{"compound": "2H-WS2", "method": "rev-vdW-DF2", "formation energy [eV/atom]": -0.9, "experiment": "formation enthalpy = -259.41 kJ/mol (298 K)"}
{"compound": "LaCrC2", "space_group": "P4/nmm", "method": "DFT (r2SCAN)", "theoretical density [g/cm^3]": 6.10, "cohesive energy per atom [eV/atom]": 5.71, "total density of states (TDOS) at E_F [per eV per atom]": 0.64}
{"compound": "K3Cr4F12", "space_group": "R-3", "method": "HSE06+D3", "formation energy [eV/atom]": -2.9}
{"compound": "MnCoP8", "space_group": "C2", "method": "r2SCAN+rVV10", "computed VBM–CBM gap [eV]": 0.2}
{"compound": "Mg2ZrBr6", "space_group": "P3m1", "method": "DD-r2SCANH with spin-orbit coupling", "difference between the lowest direct and fundamental band gaps (E_dir − E_g) in DD-r2SCANH [eV]": 0.16}
{"compound": "Be2MnI6", "space_group": "Ibam", "method": "r2SCAN+U+rVV10", "volume per atom [Å³/atom]": 36}
{"compound": "Ca2BN2(N3)", "space_group": "I-4m2", "method": "hybrid DFT (HSE06)", "computed direct band gap [eV]": 3.76}
{"compound": "CrAu4", "space_group": "I4/m", "method": "DFT (r2SCAN)", "theoretical density [g/cm^3]": 16.35, "E_hull (compound itself excluded from the hull) [meV per atom]": -10, "cohesive energy per atom [eV/atom]": 3.52, "total density of states (TDOS) at E_F [per eV per atom]": 0.25}
{"compound": "Mg2Pt", "space_group": "P-3m1", "method": "DFT (PBE)", "formation energy [eV/atom]": -0.6, "experiment": "Mg2Pt (I4/mcm): formation enthalpy = -195.6 kJ/mol, or -0.6758 eV/atom (powder, 298 K, solution calorimetry in tin)"}
{"compound": "Mn(OH)3", "space_group": "Cc", "method": "r2SCAN+rVV10", "formation energy [eV/atom]": -1.4, "experiment": "Mn(OH)3 (amorphous): formation enthalpy = -212.2 kcal/mol (298 K)"}
{"compound": "Li4CoF7", "space_group": "F-43m", "method": "r2SCAN+U", "volume per atom [Å³/atom]": 12}
{"compound": "CsFeF4", "space_group": "P4/mmm", "method": "DFT (r2SCAN)", "theoretical density [g/cm^3]": 4.35, "E_hull (compound itself excluded from the hull) [meV per atom]": -11, "cohesive energy per atom [eV/atom]": 4.31}
{"compound": "ErPt2Si2", "space_group": "P4/nmm", "method": "DFT (r2SCAN)", "volume per atom [Å³/atom]": 17}
{"compound": "MgNiPdIn", "space_group": "F-43m", "method": "DFT (r2SCAN)", "volume per atom [Å³/atom]": 16}
{"compound": "TiBe2Si2", "space_group": "P4/mmm", "method": "DFT (r2SCAN)", "computed VBM–CBM gap [eV]": 0.0}
{"compound": "Cs3CoO3(O3)", "space_group": "C2/m", "method": "r2SCAN+U", "magnetic moment [Bohr magnetons per atom]": 0.0}
{"compound": "KNi2VSe4", "space_group": "Pma2", "method": "DFT (r2SCAN)", "theoretical density [g/cm^3]": 4.19, "E_hull (compound itself excluded from the hull) [meV per atom]": 11, "cohesive energy per atom [eV/atom]": 3.90, "total density of states (TDOS) at E_F [per eV per atom]": 0.40}
{"compound": "CePtGe", "space_group": "I41md", "method": "DFT (r2SCAN)", "theoretical density [g/cm^3]": 10.13, "E_hull (compound itself excluded from the hull) [meV per atom]": 25, "cohesive energy per atom [eV/atom]": 5.65, "total density of states (TDOS) at E_F [per eV per atom]": 0.93}
{"compound": "Li2CoH7", "space_group": "Imm2", "system": "no spin", "method": "DFT (r2SCAN)", "theoretical density [g/cm^3]": 1.90, "cohesive energy per atom [eV/atom]": 2.63}
{"compound": "PrZn2", "space_group": "P6/mmm", "method": "DFT (PBE)", "remark": "4f moments left out", "magnetic moment [Bohr magnetons per atom]": 0.0}
{"compound": "LiFeO2", "space_group": "Pna21", "method": "DFT (PBE)", "theoretical density [g/cm^3]": 3.52, "E_hull (compound itself excluded from the hull) [meV per atom]": -97, "cohesive energy per atom [eV/atom]": 4.86, "experiment": "LiFeO2 (cubic, Fm-3m): density = 4.368 g/cm³ (single crystal)"}
{"compound": "K2ZrP2", "space_group": "Ibam", "method": "DFT (PBE)", "theoretical density [g/cm^3]": 2.36, "E_hull (compound itself excluded from the hull) [meV per atom]": 44, "cohesive energy per atom [eV/atom]": 3.70}
{"compound": "LiSi", "space_group": "I4_1/a", "method": "hybrid DFT (HSE06)", "computed VBM–CBM gap [eV]": 0.2}
{"compound": "CuSnF3", "space_group": "R3m", "method": "rev-vdW-DF2", "volume per atom [Å³/atom]": 15}
{"compound": "K3LaSb2", "space_group": "Ibam", "method": "hybrid DFT (HSE06)", "computed VBM–CBM gap [eV]": 1.7}
{"compound": "Sr4SnRu3O12", "space_group": "P2_1/c", "method": "DFT (r2SCAN)", "volume per atom [Å³/atom]": 12}
{"compound": "Hg2ZnF6", "space_group": "R-3", "method": "hybrid DFT (HSE06)", "volume per atom [Å³/atom]": 15}
{"compound": "spinel MnFe2O4", "system": "start: HSE06", "method": "DFT (HSE06)", "E_g (HSE06 starting point for G₀W₀) [eV]": 1.59}
{"compound": "Hf2AlC MAX phase", "space_group": "P6_3/mmc", "method": "DFT (r2SCAN)", "incompressibility [GPa]": 145}
{"compound": "LuSc2RhC4", "space_group": "C2/m", "method": "DFT (r2SCAN)", "volume per atom [Å³/atom]": 12}
{"compound": "MnCoNiGe", "space_group": "F-43m", "method": "DFT (PBEsol)", "largest local moment [μB]": 3.10, "μ_0M [T]": 1.16, "absolute value of the spin polarization at E_F [%]": 49, "energy of the lowest non-ferromagnetic order relative to the ferromagnetic state [meV per magnetic atom]": 8, "experiment": "MnCoNiGe (alloy, Fm-3m): saturation moment per atom = 1.025 μB (5 K, magnetisation isotherm to 50 kOe)"}
{"compound": "NdMg3", "space_group": "Pm-3m", "method": "DFT (PBE)", "theoretical density [g/cm^3]": 3.35, "E_hull (compound itself excluded from the hull) [meV per atom]": 60, "total density of states (TDOS) at E_F [per eV per atom]": 1.22}